Calculations on β-cristobalite O2Si (Fd-3m, no. 227) (at 1.5 GPa) with non-SCC DFTB (tight binding) yield a cell volume per atom of 16 A^3/atom. When O2Si (Fd-3m) at ambient pressure is measured, the volume is 15.04 Å³/atom (diffraction).
Calculations on a 2D slab of CuF2 (+1.2% biaxial strain in its plane) with DFT-PBE yield an E_vac − E_CBM of 6.9 eV.
With GFN1-xTB (tight binding), we obtain for InP (P-6m2, no. 187) a B0 of 87 GPa. Experiment gives InP (F-43m) a bulk modulus of 71 GPa (from measured elastic constants).
Calculations on BiCa2O6Ta (I4/m, no. 87) with SevenNet-l3i5 (machine-learned potential) yield a cell volume per atom of 14 A^3/atom.
With DFT-HSE06, we obtain for Ge2SbScTe5 (P3m1, no. 156) (+1.6% uniaxial strain along [1-100]) a calculated bandgap of 0.6 eV.
Calculations on Al5PAs4 (R3m) with DFT-PBEsol yield a mh* (harmonic average over directions) of 0.273 m0.
Calculations on C3Ge5Si8 (Pm, no. 6) (at 4 GPa) with SCAN yield an electronic DOS in a window of about ±0.4 eV centered on the Fermi energy of 0.116 states/eV per atom.
Calculations on BaO2Sn (Cmc2_1, no. 36) with DFT-PBE yield a mh* (harmonic average over directions) of 0.568 m0.
With DFT-PBEsol, we obtain for AlHN2V (P-6m2, no. 187) (-1% biaxial strain in the (0001) plane) an out-of-plane strain ε⊥ for the (0001) orientation of 0.171 %.
With DFT-PBE, we obtain for Al3As2Sb (P3m1, no. 156) (on the lattice of Ga3As2Sb) an isotropic shear modulus μ (Hill approximation) of 34.92 GPa, a Hill Young's modulus EH of 87.29 GPa, a C11 of 109.7 GPa, a C12 of 34.10 GPa and a C13 of 29.07 GPa.
With RPBE, we obtain for NiSi (Fm-3m) a formation enthalpy of 0.1 eV atom⁻¹. Experimentally, NiSi (Pnma) has a formation enthalpy of -20.6 kcal/mol, or -0.447 eV/atom (298 K).
Calculations on a sheet of WSSe (-1% biaxial strain in its plane) with DFT-PBE yield an E_vac − E_CBM of 3.6 eV.
With DFT-PBE, we obtain for Ga2Ni3Sn2 (Cm, no. 8) (+2% uniaxial strain along [100], other dimensions held) a mean distance to the closest neighbouring atom of 2.525 Å, a shortest Ni–neighbor distance in the first coordination shell of 2.493 Å and a longest Ni–neighbour distance in the first coordination sphere of 2.822 Å.
Calculations on Co4GePt (P-6m2) with MACE-MPA-0 (machine-learned potential) yield a lowest optical-branch frequency at the BZ center (negative for an imaginary mode) of -40.28 cm-1.
With GLLB-SC, we obtain for O8ScTa2Y (P2, no. 3) (+1.6% biaxial strain in the (001) plane) a calculated bandgap of 6.9 eV.
With DFT (LDA), we obtain for BaPb3 (R-3m, no. 166) (+0.75% shear strain between [0001] and [11-20]) an electronic DOS in a window of about ±0.4 eV centered on the Fermi energy of 0.512 states/eV per atom.